DFT results

PBE0@PBE gives MgHgZnTe3 in P3m1, trigonal ((0001) biaxial strain, ε = -4.5%) a calculated lowest direct band-gap energy E_dir of 1.681 eV.
r²SCAN predicts that YGa3Al2N6 in P3m1 has a ΔEf of -1.0 eV/atom.
r²SCAN predicts that InAuO in Cmme, orthorhombic has a ΔEf of -0.3 eV/atom.
r²SCAN gives TiNbCN in Cm, monoclinic a ΔEf of -1.3 eV/atom.
PET-OMAD-S (machine-learned potential) gives InGaAlP3 in P3m1 a G_VRH of 36.41 GPa, a polycrystalline Young's modulus (Hill) of 93.84 GPa, a C11 of 129.2 GPa, a C12 of 49.20 GPa, a C13 of 41.42 GPa and a C33 of 143.6 GPa.
PW91 gives stannite Cu2CdSiTe4 in I-42m, tetragonal a calculated energy band gap of 0.4 eV.
In the lab, ZnO (P63mc) shows a volume of 11.90 Å³/atom (298 K, diffraction). r²SCAN gives zinc monoxide (ZnO) a volume of 12 Å³ per atom.
PET-OMAD-S (machine-learned potential) gives In4Ga3AlN8 in Pm, monoclinic a lowest ω_opt(Γ) (< 0 if imaginary) of 76.28 cm^-1.
MACE-MPA-0 (machine-learned potential) predicts that TaVS5 in I4mm, tetragonal has a lowest ω_opt(Γ) (< 0 if imaginary) of -93.96 cm^-1.
GGA-PBEsol gives L10 NiFe in P4/mmm (+3.6% shear strain between [110] and [001]) (remark: without LO-TO splitting) a highest phonon wavenumber at q = 0 (without LO–TO splitting) of 306 cm^-1.
PBE+U predicts that hafnium titanate (HfTiO4) in Cmmm, orthorhombic (remark: doubtful: it includes the strain energy of another functional's geometry) has an energy per atom referenced to the P4/mmm structure of -129.8 meV atom⁻¹.
PW91 predicts that ZrTa2HfN4 in Cmmm (at 3 GPa) has an average DOS within approximately ±0.2 eV of the Fermi level of 0.379 states/eV per atom.
HSE06 predicts that a sheet of PbO has an electron affinity (EA) of 1.7 eV.
PBE+D3(BJ) predicts that 3R-niobium(IV) selenide ((0001) biaxial strain, ε = -3%) has an average DOS within approximately ±0.2 eV of the Fermi level of 0.819 states/eV per atom, an avg. Fermi velocity vF of 2.660 10⁵ m/s, a strain-induced change in total energy of 24.65 meV atom⁻¹ and an average in-plane normal stress (+ tensile, − compressive) of -6.341 GPa.
r²SCAN predicts that SnSSe in P2_1/m, monoclinic (remark: doubtful: it includes the strain energy of another functional's geometry) has a ΔEf of -0.5 eV/atom.
Measurements on HfO2 (P21/c) at ambient pressure find a volume of 11.53 Å³/atom (diffraction). GGA-PBEsol predicts that hafnium(IV) oxide (HfO2) in P4_2/nmc, tetragonal (external pressure of 2.5 GPa) has a volume of 11 Å³ per atom.